DFT results

α-cristobalite SiO2 in P41212, (100) surface, 7.6 Å film
functional: hybrid DFT (HSE06)
calculated minimum direct band gap: 7.584 eV
experiment: bulk SiO2 (P42/mnm): optical gap 8.75 eV (single crystal, 290 K, optical absorption threshold)

WSeTe in P-3m1
functional: HSE06@PBE
calculated minimum direct band gap: 1.341 eV

PdPtCl4 in Pc, sheet, 1 layer
functional: GLLB-SC
calculated minimum direct band gap: 2.352 eV

yttrium monoaluminate (YAlO₃) in R-3c
functional: DFT-PBE
calculated minimum direct band gap: 5.157 eV

GaAl2Sb3 in P3m1
functional: HSE06@PBE
calculated minimum direct band gap: 0.953 eV

LiGaS2 in P-3m1, (10-10) surface, 12.2 Å film
functional: HSE06@PBE
calculated minimum direct band gap: 2.491 eV
experiment: LiGaS2 (Pna21): optical gap 4.02 eV (at 80 K, from a Tauc plot of absorption, on a single crystal)

silicon(IV) sulfide (SiS₂) in P2₁/c
functional: HSE06@PBE
calculated minimum direct band gap: 4.130 eV

InAlS3 in Cm, sheet, 3 layers
functional: PBE+D3(BJ)
calculated minimum direct band gap: 1.599 eV

aluminium tantalate (AlTaO₄) in C2/m, (001) facet, film thickness 12.3 Å
functional: PBE0@PBE
calculated minimum direct band gap: 6.660 eV

AlOCl in Pmmn, sheet, 1 layer
functional: DFT (LDA)
calculated minimum direct band gap: 6.113 eV

MgIn2HfO6 in P-3m1, (11-20) surface, 5.2 Å film
functional: HSE06@PBE
calculated minimum direct band gap: 3.310 eV

(100)-oriented AgYTe₂ surface in P-42₁m, film thickness 6.9 Å
functional: DFT-PBEsol
calculated minimum direct band gap: 1.316 eV

MoWS₄ in C2/m, ultrathin sheet, 2L
functional: HSE06@PBE
calculated minimum direct band gap: 2.166 eV
experiment: bulk MoWS4 (alloy, P63/mmc): smallest direct gap 1.92 eV (80 K, reflectance)

BiSbSeTe2 in C2/m, sheet, 1 layer
functional: HSE06@PBE
calculated minimum direct band gap: 1.455 eV

(110)-oriented zinc-blende tin monocarbide surface, d_slab = 7.2 Å, hydrogen termination
functional: HSE06@PBE
calculated minimum direct band gap: 2.974 eV

(100)-oriented SnPbSe₂ surface in P4/nmm, film thickness 6.5 Å
functional: DFT-PBE
calculated minimum direct band gap: 0.989 eV

(10-10)-oriented PbCa₂F₆ surface in P-3m1, film thickness 13.9 Å
functional: PBE0@PBE
calculated minimum direct band gap: 7.032 eV

(10-10)-oriented rhombohedral aluminum trifluoride surface, film thickness 7.1 Å
functional: DFT-PBEsol
calculated minimum direct band gap: 6.056 eV
experiment: bulk AlF3 (R-3c): band gap 11.0 eV (approximate value)

elemental bismuth (Bi), (11-20)-cut slab, approximately 12 Å thick, with Sb on the outermost Bi sites
functional: HSEsol
remark: doubtful: the gap is so narrow that the bands may be crossed or inverted
calculated minimum direct band gap: 0.019 eV

(11-20)-oriented SnNaP surface in P6₃mc, film thickness 3.9 Å
functional: PBE0@PBE
calculated minimum direct band gap: 2.100 eV

zinc-blende GaN in F-43m
functional: DFT (LDA)
calculated minimum direct band gap: 1.909 eV
experiment: band gap 3.27 eV (zincblende, direct)

Sn₂GeSe₆ in P-31m, ultrathin sheet, 2L
functional: DFT-PBE
calculated minimum direct band gap: 0.554 eV

(11-20)-oriented norsethite MgBaC₂O₆ surface in R-3m, film thickness 7.6 Å
functional: DFT (r2SCAN)
calculated minimum direct band gap: 4.402 eV

BaNCSCl in P21/m, (010) surface, 4.6 Å film
functional: HSE06@PBE
calculated minimum direct band gap: 5.372 eV